DFT results

Within r2SCAN, GeAs2S2Te2 (Pmm2) is found to have an average volume per atom of 25.7 Å³ per atom.

In experiments on NiWO4 (P2/c), the ordered moment is 2.25 μB (single crystal, for Ni, single-crystal neutron diffraction). Within sX-LDA, the nickel tungsten oxide NiWO4 (P2/c) is found to have a maximum atom-resolved spin moment of 1.820 Bohr magnetons.

Within r2SCAN, Mo5V3 intermetallic (Cmmm) (on the lattice of Mo5Cr3) is found to have a DOS within ~0.2 eV of EF of 0.464 states/eV per atom.

Within r2SCAN, CdPb3S3Se (Pmmm) (on the lattice of MgPb3S3Se) is found to have a calculated E_gap of 0.19 eV.

Within r2SCAN, Mo3Co4Sn2 intermetallic (P-3m1) is found to have a total magnetic moment per atom of 0.81 μ_B/atom.

Co10CuPd (P-6m2) was studied in MACE-MPA-0 (machine-learned potential), where its E_f equals 0.06 eV/atom.

Within r2SCAN, Ba2Ca2Zn2AsPBi2 (Cm) (at 4.5 GPa) is found to have an average volume per atom of 27.0 Å³ per atom.

the titanium tungsten molybdenum carbide Ti2WMoC4 (C2/m) was studied in optB88-vdW, where its DOS within ~0.2 eV of EF equals 0.339 states/eV per atom.

ε-Cu3Sn (Pmmn) (+1.2% shear strain between [100] and [010]) was studied in SevenNet-0 (machine-learned potential), where its E(ε) − E(0) equals 0.164 meV atom⁻¹ and its σ_shear equals 0.301 GPa.

the cobalt tungsten silicide Co2WSi3 (P-4m2) (+1.6% biaxial strain in the (001) plane) was studied in HSE06, where its perpendicular strain ε⊥ along the (001) normal equals -1.198 %.

hexagonal WO3 (P6/mmm) was studied in PBEsol (remark: doubtful), where its hole conductivity effective mass (directional harmonic mean) equals 1.865 m₀.

the scandium titanium indium oxide Sc2TiInO6 (R3) (at 6 GPa) was studied in LDA (remark: doubtful: the smearing may have much effect on the result), where its DOS within ~0.2 eV of EF equals 0.500 states/eV per atom, its spin polarization P close to the Fermi level equals 53.28 % and its maximum atom-resolved spin moment equals 0.467 Bohr magnetons.